Computed values

* cubic GaVMn₂ (space group Fm3̄m): r2SCAN (remark: without LO-TO splitting) top zone-centre optical mode 245 cm⁻¹
* trigonal IrTiBaO₆ (space group P312): r2SCAN (remark: without LO-TO splitting) top zone-centre optical mode 714 cm⁻¹
* trigonal InScZnF₆ (space group P312): r2SCAN (remark: without LO-TO splitting) top zone-centre optical mode 485 cm⁻¹
* güggenite (MgCu₂O₃): r2SCAN (remark: without LO-TO splitting) top zone-centre optical mode 592 cm⁻¹
* monoclinic HfTl₂Se₃ (space group P2₁/m): r2SCAN+rVV10 (remark: without LO-TO splitting) top zone-centre optical mode 200 cm⁻¹
* monoclinic GaTaO₄ (gallium orthotantalate) (space group C2/m): r2SCAN (remark: without LO-TO splitting) top zone-centre optical mode 938 cm⁻¹
* monoclinic RuAsTe (space group P2₁/c): r2SCAN (remark: without LO-TO splitting) top zone-centre optical mode 264 cm⁻¹
* trigonal ReNa₃O₅ (space group P3₁21): r2SCAN (remark: without LO-TO splitting) top zone-centre optical mode 893 cm⁻¹
* monoclinic SrSeO₃ (strontium selenite) (space group P2₁/c): r2SCAN+rVV10 (remark: without LO-TO splitting) top zone-centre optical mode 799 cm⁻¹
* cubic NbCsN₂ (space group Fd3̄m): r2SCAN (remark: has imaginary modes; without LO-TO splitting) top zone-centre optical mode 1078 cm⁻¹
* hexagonal BaTiSe₃ (barium titanium selenide) (space group P6₃/mmc): r2SCAN+rVV10 (remark: has imaginary modes; without LO-TO splitting) top zone-centre optical mode 356 cm⁻¹
* monoclinic AuBiSr₂O₆ (space group C2/m): r2SCAN (remark: without LO-TO splitting) top zone-centre optical mode 679 cm⁻¹
* monoclinic CrCuF₅ (space group C2/m): r2SCAN+U (remark: has imaginary modes; without LO-TO splitting) top zone-centre optical mode 623 cm⁻¹
* cubic RuTaAs (space group F4̄3m): r2SCAN (remark: without LO-TO splitting) top zone-centre optical mode 244 cm⁻¹
* rhombohedral RhGaZn₃O₆ (space group R3m): r2SCAN (remark: without LO-TO splitting) top zone-centre optical mode 642 cm⁻¹
* As4S4 (space group C2/c): r2SCAN+rVV10 (remark: without LO-TO splitting) top zone-centre optical mode 381 cm⁻¹; vs expt.: highest zone-centre phonon = 383 cm⁻¹ (Raman)
* LiBiF4 (space group I41/a): r2SCAN (remark: without LO-TO splitting) top zone-centre optical mode 448 cm⁻¹
* monoclinic Al₂Ge₂O₇ (space group P2₁/c): r2SCAN (remark: without LO-TO splitting) top zone-centre optical mode 1079 cm⁻¹
* HgCdTe2 (space group Pbcn): r2SCAN+rVV10 (remark: without LO-TO splitting) top zone-centre optical mode 194 cm⁻¹
* triclinic Cs₄B₉S₉ (space group P1̄): r2SCAN (remark: without LO-TO splitting) top zone-centre optical mode 1013 cm⁻¹
* tetragonal Mn₂Ca₃Si₃O₁₂ (space group I4₁/a): r2SCAN+U (remark: without LO-TO splitting) top zone-centre optical mode 995 cm⁻¹
* V-phase Ni₄Nb₄Si₇: r2SCAN (remark: without LO-TO splitting) top zone-centre optical mode 466 cm⁻¹
* orthorhombic CuTmB₅O₁₀ (space group Ibam): r2SCAN (remark: without LO-TO splitting) top zone-centre optical mode 1468 cm⁻¹
* Dion–Jacobson layered perovskite Nb₂BiCsO₇: r2SCAN (remark: without LO-TO splitting) top zone-centre optical mode 945 cm⁻¹